Simulation summary

Q: What does HISS give for the (110) face of cupric molybdate (CuMoO4) (space group Cmcm) (14.4 Å thick)?
A: The largest spin moment on one atom is 0.957 μB.

Q: What does r²SCAN give for Mn_{Fe}^{0} (site 2 of 5) in MnFe8Pt2Pd (space group Pm) (24-atom supercell) (remark: not the ground state)?
A: The largest spin moment on one atom is 3.561 μB.

Q: What does r²SCAN give for Te substituting for Ca (site 2 of 2) in Ca3V2O8 (space group C2/m) (1 in 12) (remark: doubtful: two programs disagree under PBEsol)?
A: The largest spin moment on one atom is 0.391 μB.

Task: estimate the HSE result for Ti3InAl4N8 (space group P3m1).
Answer: largest spin moment on one atom 0.675 μB

Q: What does vdW-DF-C09 give for a two-dimensional structure of Mg2MnI6?
A: The largest spin moment on one atom is 4.458 μB.

Q: What does r²SCAN give for Mn2SnF6 (space group P-31m)?
A: The largest spin moment on one atom is 4.427 μB.

Task: estimate the GGA-PBEsol result for LiFeO3 (space group R-3).
Answer: largest spin moment on one atom 2.100 μB

Q: What does r2SCAN+D3(BJ) give for Vac_{Sb}^{0} in ordered GaP0.25As0.5Sb0.25 (space group Amm2) (32-atom supercell) (remark: doubtful: the result may have an error that comes from the set-up or the analysis)?
A: The largest spin moment on one atom is 0.095 μB.

Task: estimate the PBEsol+D3(BJ) result for H2CuSeO5 (space group P-1) (remark: doubtful: the run may have ended in a false, metastable or unconverged electronic or spin state).
Answer: largest spin moment on one atom 0.002 μB

Task: estimate the SCAN+rVV10 result for Vac_{B}^{0} in BaGa2B2O7 (space group Cmcm) (24-atom supercell) (remark: doubtful: the run may have ended in a false, metastable or unconverged electronic or spin state).
Answer: largest spin moment on one atom 0.862 μB

Q: What does r²SCAN give for Vac_{Ge}^{0} in ScGeNbO6 (space group P42nm) (36-atom supercell)?
A: The largest spin moment on one atom is 0.775 μB.

Task: estimate the HSE result for TiAlBrCl5 (space group P1).
Answer: largest spin moment on one atom 0.881 μB

Q: What does GAM give for GdTaO4 (space group P2/c)?
A: The largest spin moment on one atom is 6.764 μB.

Q: What does HSE12s give for CeSF (space group P4/nmm) (remark: doubtful: the run may have ended in a false, metastable or unconverged electronic or spin state)?
A: The largest spin moment on one atom is 0.890 μB.

Q: What does r²SCAN give for Ba4Pd8SbS15 (space group Cm)?
A: The largest spin moment on one atom is 0.249 μB.

Measurements on KMnF3 (Pnma) find an ordered moment of 4.8 μB (for Mn, 10 K, neutron powder diffraction).
Task: estimate the GGA-PBEsol result for potassium trifluoromanganate (KMnF3) (space group I4/mcm).
Answer: largest spin moment on one atom 4.266 μB